Ca5B3O9F in Cm, [010] axis strained uniaxially by +0.75%
functional: r2SCAN meta-GGA
calculated minimum direct energy gap: 4.901 eV

Al2B3As3Sb2 in Imm2, pressurized to 4 GPa
functional: HISS
remark: doubtful
calculated minimum direct energy gap: 0.302 eV

Ba3MoO6 in C2/m, +1.5% biaxial strain in the (001) plane
functional: HSE06 hybrid DFT
calculated minimum direct energy gap: 3.727 eV
strain energy Es: 2.505 meV/atom
half-trace of the in-plane stress tensor (compression negative): 1.585 GPa

scheelite-type CaMoO4 in I41/a
functional: r2SCAN0
calculated minimum direct energy gap: 6.119 eV
expt.: band gap = 4.5 eV (tetragonal scheelite, single crystal, optical absorption)

InGaPAs in Pmm2
functional: WC
calculated minimum direct energy gap: 0.166 eV

Ca4PSbBr2 in P2/m, on the lattice of Ca4PAsBr2
functional: HISS
calculated minimum direct energy gap: 1.562 eV

CsLaTe2O8 in P-3m1
functional: HSE06 hybrid DFT
calculated minimum direct energy gap: 4.842 eV

Cu2GaAlSe4 in I-4, strained +3.6% in shear between [110] and [001]
functional: DD-r2SCANH
calculated minimum direct energy gap: 1.779 eV

Ba5Sb2OS in P4/mmm
functional: DD-RSH-CAM
calculated minimum direct energy gap: 1.355 eV

Rb2NaRhI4Br2 in C2/m
functional: HISS
calculated minimum direct energy gap: 2.876 eV

NbVO5 in Pmn21, +2.4% (001) biaxial strain
functional: DSH
calculated minimum direct energy gap: 4.863 eV

ZnGeN2 in I-42d, -1% (001) biaxial strain
functional: PBE0
calculated minimum direct energy gap: 3.764 eV
expt.: ZnGeN2 (Pna21): band gap = 3.4 eV (vapor-liquid-solid grown, photoluminescence)

AlBN2 in P-4m2
functional: GGA-PBEsol
calculated minimum direct energy gap: 2.938 eV

CuNbO3 in C2/m, +1% (001) biaxial strain
functional: r2SCANh
calculated minimum direct energy gap: 1.992 eV
strain energy Es: 0.964 meV/atom
half-trace of the in-plane stress tensor (compression negative): 1.112 GPa
expt.: unstrained CuNbO3 (C2/m): smallest direct gap = 2.09 eV (powder, diffuse reflectance)

In3AlP2As2 in Amm2, [001] axis strained uniaxially by +1.5%
functional: DD-r2SCANH
calculated minimum direct energy gap: 1.424 eV

BaTaNO2 in P4mm
functional: HSE06 hybrid DFT
remark: doubtful: two programs disagree under PBEsol
calculated minimum direct energy gap: 2.776 eV

InGa5PAs5 in Pmm2
functional: r2SCAN50
calculated minimum direct energy gap: 3.547 eV

Sn2PtS4Se2 in C2/m, -1% (100) biaxial strain
functional: r2SCAN50
calculated minimum direct energy gap: 4.120 eV

K2ThPbSeS3 in Pm
functional: DD-r2SCANH+SOC
calculated minimum direct energy gap: 3.345 eV

ordered CdS0.8Se0.2 in R3m, pressurized to 6 GPa
functional: BLYP
calculated minimum direct energy gap: 0.878 eV

NaInSe2 in P-3m1, -1% (0001) biaxial strain
functional: HSE06 hybrid DFT
calculated minimum direct energy gap: 2.113 eV

bromellite (BeO), [1-100] axis strained uniaxially by -1%
functional: HISS
calculated minimum direct energy gap: 10.92 eV
expt.: unstrained BeO (wurtzite, P63mc): band gap = 10.6 eV

Ba2AuN in R-3m
functional: SCAN
calculated minimum direct energy gap: 0.833 eV

WO3 in P-421m, -2.25% (100) biaxial strain
functional: HISS
calculated minimum direct energy gap: 3.541 eV
strain energy Es: 3.946 meV/atom
half-trace of the in-plane stress tensor (compression negative): -3.645 GPa
expt.: unstrained WO3 (P21/c): smallest direct gap = 3.5 eV (direct optical gap, photoelectrochemical)

trirutile-type MgTa2O6
functional: optB88-vdW
calculated minimum direct energy gap: 3.001 eV
expt.: band gap = 4.28 eV (absorption edge in optical transmission)

2H-GaS
functional: PBEsol+D3(BJ)
calculated minimum direct energy gap: 1.600 eV
expt.: smallest direct gap = 3.05 eV

monoclinic Ag2CO3, +0.75% (010) biaxial strain
functional: HSE06 hybrid DFT
calculated minimum direct energy gap: 2.832 eV
strain energy Es: 0.280 meV/atom
half-trace of the in-plane stress tensor (compression negative): 0.453 GPa

ZrSe2 in R-3m, +0.75% (0001) biaxial strain
functional: HSE06+D3
calculated minimum direct energy gap: 1.876 eV
strain energy Es: 1.131 meV/atom
half-trace of the in-plane stress tensor (compression negative): 0.942 GPa
expt.: unstrained ZrSe2 (P-3m1): smallest direct gap = 1.61 eV

HfPtTi2S8 in P3m1
functional: HSE06 hybrid DFT
calculated minimum direct energy gap: 1.169 eV

Li2CaOTe in P4/mmm
functional: BLYP
calculated minimum direct energy gap: 2.313 eV

SO2 in Pmc21
functional: HSE06+D3(BJ)
calculated minimum direct energy gap: 6.166 eV

Sn2Pb2S2TeSe in Pm
functional: HSE06 hybrid DFT
calculated minimum direct energy gap: 1.240 eV